PET-MAD-S 1.6 (machine-learned potential) gives Zn3BeSeTe3 (Amm2) a cell volume per atom of 25.5 A^3/atom.
DFT-r2SCAN gives lithium triniobate (Cm) (at 8 gigapascals) a cell volume per atom of 12.6 A^3/atom. As measured, LiNb3O8 (P21/c) at ambient pressure has a volume of 11.39 Å³/atom (diffraction).
DFT-r2SCAN gives MgCd2Se3 (P-3m1) a cell volume per atom of 22.2 A^3/atom.
DFT-PBEsol gives PtPd2MnO6 (Cmmm) (biaxially strained by -0.75% in the (001) plane) a cell volume per atom of 11.0 A^3/atom.
DFT-PBEsol predicts that SnCd2S4 (I-42m) has a cell volume per atom of 25.8 A^3/atom.
rev-vdW-DF2 predicts that YTiZr (P3m1) has a cell volume per atom of 23.2 A^3/atom.
r2SCAN+D3(BJ)-ATM predicts that BaSbAsBi (Cm) has a cell volume per atom of 34.0 A^3/atom.
DFT-PBEsol gives Nb3CrC4 (Pm-3m) a cell volume per atom of 10.5 A^3/atom.
DFT-HSE06 gives Ni2Nb (Cmcm) (remark: doubtful) a cell volume per atom of 12.9 A^3/atom.
DFT-r2SCAN gives In2SbGaAlAs5 (Cm) (uniaxial [001] strain of +3%) a cell volume per atom of 27.0 A^3/atom.
r2SCAN+rVV10 predicts that SnZrS3Se (P3m1) has a cell volume per atom of 23.8 A^3/atom.
PET-MAD-S 1.6+D3(BJ) (machine-learned potential) gives Cd4Cl3FAt4 (I-42m) a cell volume per atom of 28.2 A^3/atom.
BEEF-vdW gives ZrTi2Te6 (P-31m) a cell volume per atom of 29.7 A^3/atom.
r2SCAN+rVV10 gives PbCs2F6 (P-3m1) (at 1.5 gigapascals) a cell volume per atom of 18.3 A^3/atom.
PET-MAD-S 1.6 (machine-learned potential) predicts that In2Ag2MgSr (C2/m) has a cell volume per atom of 24.6 A^3/atom.
PET-MAD-S 1.6 (machine-learned potential) predicts that Ni5Ta (F-43m) (uniaxial [111] strain of -2.4%) has a cell volume per atom of 11.4 A^3/atom.
r2SCAN+D3(BJ) predicts that TeSe2 (C2) (at 4 gigapascals) has a cell volume per atom of 25.1 A^3/atom.
HSEsol predicts that Ca2Li2BrCl5 (P1) has a cell volume per atom of 23.4 A^3/atom.
DFT-r2SCAN gives Ca2RbCl5 (Immm) a cell volume per atom of 27.2 A^3/atom.
vdW-DF3-opt1 predicts that Heusler AlRu2Nb has a cell volume per atom of 14.5 A^3/atom. In experiments on it, the volume is 14.43 Å³/atom (diffraction).
DFT-r2SCAN predicts that Ti2Co3NiAl6 (I4mm) (at 1.5 GPa) has a cell volume per atom of 12.8 A^3/atom.
DFT (LDA) gives AgCuZnSiSe4 (I-4) a cell volume per atom of 21.7 A^3/atom.
DFT (LDA) predicts that Cd3PbS4 (Cm) has a cell volume per atom of 24.7 A^3/atom.
DFT-PBEsol gives AgScSrSe3 (Cmcm) a cell volume per atom of 23.1 A^3/atom.